DFT results

CBrN in Pmmn (pressurized to 2 GPa) was studied in PET-OMat-S+D3(BJ) (machine-learned potential) (remark: without LO-TO splitting), where its top optical phonon equals 2229 cm⁻¹. Measurements on CBrN (Pmmn) at ambient pressure find a highest zone-centre phonon of 2190 cm⁻¹ (polycrystal, 78 K, Raman).
Within PBEsol, mercury lead chloride (HgPbCl6) in R-3 is found to have a lowest optical phonon at the zone centre (negative if imaginary) of 39.24 cm⁻¹.
In3AlN3Sb in P3m1 (in the In3AlN3As lattice) was studied in HISS, where its density of states within about 0.2 eV of the Fermi level equals 0.122 states/eV per atom.
Within MACE-MPA-0 (machine-learned potential), Sn3SiGe4 in Amm2 ((100)-plane biaxial strain: +0.5%) is found to have a lowest optical phonon at the zone centre (negative if imaginary) of 44.02 cm⁻¹.
Ti2Rh2AsP in P-4m2 was studied in r2SCAN+D3(BJ), where its volume equals 16 Å³ per atom.
Within r2SCAN, NiCu4Al5 in P4/mmm is found to have a lattice constant a of 2.951 Å, a lattice constant c of 14.52 Å, a density of 5.878 g/cm³ and a mean distance to the nearest neighbour of 2.529 Å.
hcp aluminium was studied in PBEsol, where its resistivity from phonons at 300 K (in the basal plane) equals 2.821 μΩ cm, its resistivity from phonons at 300 K (along c) equals 2.433 μΩ cm, its electron-phonon coupling constant λ equals 0.475 and its electrons' mean free path at 300 K equals 18.49 nm. As measured, Al (Fm-3m) has a resistivity of 2.8 μΩ cm (bulk value) and a resistivity of 2.82 μΩ cm (bulk). As measured, Al (phase not stated) has an electron–phonon coupling constant of 0.38 (by McMillan's formula, from measured Tc with mu* = 0.13).
Within PBEsol, magnesium lanthanum hafnium oxide (MgLa2HfO6) in R3 is found to have an energy of formation of -3.4 eV per atom.
Within PET-MAD-S 1.6 (machine-learned potential), the Sr-Ti-Pt-In compound SrTiPt2In in I-4m2 is found to have a volume of 22 Å³ per atom.
Within HSEsol, the Ta-Nb-Au-Pb compound TaNb2Au6Pb3 in Cmmm is found to have a density of states within about 0.4 eV of the Fermi level of 0.473 states/eV per atom.
K4SnGeSe2Te2 in Pm was studied in BLYP, where its hole mass (harmonic mean over directions) equals 0.463 m_e.
Mg2SiO4 (dimagnesium silicate) in I-42d was studied in PBEsol, where its lowest optical phonon at the zone centre (negative if imaginary) equals 120.1 cm⁻¹, its mean lattice thermal conductivity at 300 K equals 7.382 W/(m K), its lattice thermal conductivity across the c axis at 300 K equals 7.545 W/(m K), its lattice thermal conductivity along the c axis at 300 K equals 7.056 W/(m K) and its mean lattice thermal conductivity at 300 K with a single isotope of each element equals 7.440 W/(m K). When Mg2SiO4 (forsterite, Pnma) is measured, the thermal conductivity is 5.573 W/(m K), the thermal conductivity is 3 W/(m K) (ceramic, approximate typical value) and the thermal conductivity is 5.03 W/(m K) (293 K).